First-principles data

* VRuSi (F-43m): DFT-PBEsol (remark: without LO-TO splitting) maximum zone-center phonon frequency (no LO-TO splitting) 292 cm^-1
* HfSSe (P3m1), at 2 GPa: optB88-vdW (remark: without LO-TO splitting) maximum zone-center phonon frequency (no LO-TO splitting) 300 cm^-1
* zirconium silicon sulfide (P4/nmm), +1.6% axial strain in the [100] direction: DFT (r2SCAN) (remark: doubtful: differences from other cells or methods may come from unequal k-meshes, smearings or other settings; without LO-TO splitting) maximum zone-center phonon frequency (no LO-TO splitting) 341 cm^-1 [measured: unstrained ZrSiS (tetragonal PbFCl-type, P4/nmm): highest zone-centre phonon 347 cm⁻¹ (single crystal, 300 K, Raman spectroscopy)]
* ScCrH2 (Pmmm): MACE-MPA-0 (machine-learned potential) (remark: without LO-TO splitting) maximum zone-center phonon frequency (no LO-TO splitting) 1356 cm^-1
* PtCu2Al (R3m): PET-OMat-S (machine-learned potential) (remark: without LO-TO splitting) maximum zone-center phonon frequency (no LO-TO splitting) 280 cm^-1
* Cd2SnGeO6 (R3): SevenNet-0 (machine-learned potential) (remark: without LO-TO splitting) maximum zone-center phonon frequency (no LO-TO splitting) 596 cm^-1
* InAlAsSb (R3m): DFT (LDA) (remark: without LO-TO splitting) maximum zone-center phonon frequency (no LO-TO splitting) 352 cm^-1
* Al2PAs (Cm): GFN1-xTB (tight binding) (remark: without LO-TO splitting) maximum zone-center phonon frequency (no LO-TO splitting) 410 cm^-1
* Mg4ZnO5 (R-3m): SevenNet-l3i5 (machine-learned potential) (remark: without LO-TO splitting) maximum zone-center phonon frequency (no LO-TO splitting) 608 cm^-1
* rock-salt TiN (Fm-3m), -2.4% uniaxial strain along [111]: SevenNet-0 (machine-learned potential) (remark: without LO-TO splitting) maximum zone-center phonon frequency (no LO-TO splitting) 511 cm^-1
* AsPTe3 (C2/m): PBE+D3(BJ) (remark: without LO-TO splitting) maximum zone-center phonon frequency (no LO-TO splitting) 276 cm^-1
* Zn6SeS2Te3 (P31m): PET-OMat-S (machine-learned potential) (remark: without LO-TO splitting) maximum zone-center phonon frequency (no LO-TO splitting) 279 cm^-1
* WNbIrPt (Pmm2): MACE-MPA-0 (machine-learned potential) (remark: without LO-TO splitting) maximum zone-center phonon frequency (no LO-TO splitting) 191 cm^-1
* Na8GaNbO8 (C2/m): SevenNet-l3i5 (machine-learned potential) (remark: without LO-TO splitting) maximum zone-center phonon frequency (no LO-TO splitting) 722 cm^-1
* stannite copper cadmium tin selenide (I-42m), -1.6% (001) biaxial strain: DFT-PBEsol (remark: without LO-TO splitting) maximum zone-center phonon frequency (no LO-TO splitting) 228 cm^-1
* TaMoB4 (P-6m2): PET-OMat-S (machine-learned potential) (remark: without LO-TO splitting) maximum zone-center phonon frequency (no LO-TO splitting) 896 cm^-1